Computed values

Formula, Space group, System, Theory, Remark, Result, observed
Sb, Pm-3m, at 8 GPa, DFT (PBE), doubtful, electronic density of states near the Fermi level (within about 0.2 eV) 0.436 states/eV per atom, -
BiAlS3, R3c, at 1 GPa, HSE06 hybrid DFT, -, calculated minimum direct band gap 2.557 eV, -
wurtzite GaN, P6_3mc, +2% biaxial strain in the (0001) plane, Tersoff (force field), -, mean atomic volume 11.7 Å^3/atom, unstrained GaN (P63mc): volume 11.52 Å³/atom (diffraction)
wurtzite GaSb, -, -, DFT (PBE), doubtful, G_VRH 27.33 GPa; Hill Young's modulus EH 68.15 GPa; elastic tensor component C11 83.43 GPa; elastic tensor component C12 31.66 GPa; elastic tensor component C13 17.93 GPa; elastic tensor component C33 101.5 GPa, "GaSb (F-43m): Young's modulus 85 GPa (polycrystal, 298 K); GaSb (phase not stated): shear modulus 34.2 GPa (isotropic average)"